Computed values

tungsten diphosphide in No. 36
functional: RPBE//rev-vdW-DF2
remark: not checked against measurements
enthalpy of formation (from solid W and black phosphorus): -0.37 eV atom⁻¹

nickel dioxide in No. 166
functional: RPBE//rev-vdW-DF2
remark: not checked against measurements
enthalpy of formation: -0.55 eV atom⁻¹

zinc diiodide in No. 142
functional: RPBE//rev-vdW-DF2
remark: not checked against measurements
enthalpy of formation (from solid Zn and I₂ gas): -0.64 eV atom⁻¹

Co5B16 in Pmma
functional: RPBE//rev-vdW-DF2
remark: not checked against measurements
enthalpy of formation: -0.14 eV atom⁻¹

Nb7P4 in No. 12
functional: r²SCAN+rVV10//rev-vdW-DF2
remark: not checked against measurements
enthalpy of formation (from solid Nb and black phosphorus): -0.99 eV atom⁻¹

V2AlC in P63/mmc
functional: r2SCAN meta-GGA
enthalpy of formation: -0.61 eV atom⁻¹
experimental value: formation enthalpy = -188.3 kJ/mol (298 K, from measured equilibrium temperature)

skutterudite rhodium triphosphide
functional: RPBE//rev-vdW-DF2
remark: not checked against measurements
enthalpy of formation (from solid Rh and black phosphorus): -0.60 eV atom⁻¹

Co2Zn11 in No. 217
functional: rev-vdW-DF2
remark: not checked against measurements
enthalpy of formation: -0.09 eV atom⁻¹

Magnéli phase Ti7O13
functional: rev-vdW-DF2
remark: not checked against measurements; has imaginary modes; open d shells are described poorly without a U
enthalpy of formation: -3.18 eV atom⁻¹
experimental value: formation enthalpy = -6178 kJ/mol, or -3.2016 eV/atom (298 K)

hexagonal tungsten carbide
functional: r²SCAN+rVV10//rev-vdW-DF2
remark: not checked against measurements
enthalpy of formation: -0.20 eV atom⁻¹
experimental value: formation enthalpy = -38.07 kJ/mol (298 K)

Rh3Si4 in No. 62
functional: r²SCAN+rVV10//rev-vdW-DF2
enthalpy of formation: -0.74 eV atom⁻¹

titanium disilicide in No. 70
functional: r²SCAN+rVV10 on rescaled r²SCAN geometries
enthalpy of formation: -0.55 eV atom⁻¹
experimental value: formation enthalpy = -170.9 kJ/mol (powder, high-temperature calorimetry)

B2 rhodium aluminide
functional: rev-vdW-DF2
enthalpy of formation: -1.07 eV atom⁻¹
experimental value: formation enthalpy = -212.7 kJ/mol (powder, direct synthesis calorimetry)

Ti2AlC in P63/mmc
functional: PBEsol on rescaled r²SCAN geometries
enthalpy of formation: -0.76 eV atom⁻¹

Ir2Si in No. 62
functional: RPBE//rev-vdW-DF2
enthalpy of formation: -0.45 eV atom⁻¹

ScZn2 in No. 194
functional: optB88-vdW//rev-vdW-DF2
remark: not checked against measurements
enthalpy of formation: -0.36 eV atom⁻¹

epsilon-tantalum mononitride in No. 189
functional: rev-vdW-DF2
remark: not checked against measurements
enthalpy of formation: -1.32 eV atom⁻¹
experimental value: TaN (hexagonal): formation enthalpy = -251 kJ/mol, or -1.3 eV/atom (298 K)

beta-ditantalum hydride
functional: rev-vdW-DF2
remark: not checked against measurements
enthalpy of formation: -0.15 eV atom⁻¹
experimental value: Ta2H (phase not stated): formation enthalpy = -32.6 kJ/mol, or -0.113 eV/atom (single crystal, 298 K)

copper iodide in No. 186
functional: optB88-vdW//rev-vdW-DF2
remark: not checked against measurements
enthalpy of formation (from solid Cu and I₂ gas): -0.37 eV atom⁻¹

Ta2AlC in P63/mmc
functional: PBEsol on r²SCAN geometries
enthalpy of formation (against diamond): -0.58 eV atom⁻¹

cobalt(III) fluoride in No. 167
functional: RPBE//rev-vdW-DF2
remark: not checked against measurements; open d shells are described poorly without a U
enthalpy of formation: -1.59 eV atom⁻¹
experimental value: CoF3 (rhombic): formation enthalpy = -811 kJ/mol

tungsten disilicide in No. 139
functional: RPBE on rescaled r²SCAN geometries
enthalpy of formation: -0.31 eV atom⁻¹
experimental value: formation enthalpy = -22 kcal/mol (C11 tetragonal)

RuP in Pnma
functional: optB88-vdW//rev-vdW-DF2
remark: not checked against measurements; has imaginary modes
enthalpy of formation (from solid Ru and black phosphorus): -0.50 eV atom⁻¹

Nb5B6 in Cmmm
functional: r²SCAN+rVV10//rev-vdW-DF2
remark: not checked against measurements
enthalpy of formation: -0.86 eV atom⁻¹

A15 trivanadium silicide
functional: RPBE//rev-vdW-DF2
enthalpy of formation: -0.45 eV atom⁻¹
experimental value: formation enthalpy = -163 kJ/mol (give or take 0.018, at 298.15 K, by fluorine combustion calorimetry)

V2B3 in No. 63
functional: r²SCAN+rVV10//rev-vdW-DF2
remark: not checked against measurements
enthalpy of formation: -0.86 eV atom⁻¹
experimental value: formation enthalpy = -345.18 kJ/mol (298 K)

MoAl5 in No. 182
functional: r²SCAN+rVV10//rev-vdW-DF2
enthalpy of formation: -0.26 eV atom⁻¹

vanadium mononitride in No. 187
functional: r2SCAN meta-GGA
enthalpy of formation: -1.35 eV atom⁻¹
experimental value: VN (Fm-3m): formation enthalpy = -217.2 kJ/mol, or -1.126 eV/atom (298 K)

molybdenum triiodide in No. 193
functional: rev-vdW-DF2
remark: not checked against measurements; has imaginary modes; open d shells are described poorly without a U
enthalpy of formation (from solid Mo and I₂ gas): -0.48 eV atom⁻¹

ruthenium monosilicide in No. 221
functional: PBEsol on rescaled r²SCAN geometries
enthalpy of formation: -0.72 eV atom⁻¹
experimental value: RuSi (phase not stated): formation enthalpy = -15.9 kcal/mol (298 K)

tetragonal dimolybdenum boride
functional: rev-vdW-DF2
remark: not checked against measurements
enthalpy of formation: -0.32 eV atom⁻¹
experimental value: formation enthalpy = -106.8 kJ/mol, or -0.369 eV/atom (tetragonal)

titanium dibromide in No. 164
functional: RPBE//rev-vdW-DF2
remark: not checked against measurements; has imaginary modes; open d shells are described poorly without a U
enthalpy of formation (from solid Ti and Br₂ gas): -0.96 eV atom⁻¹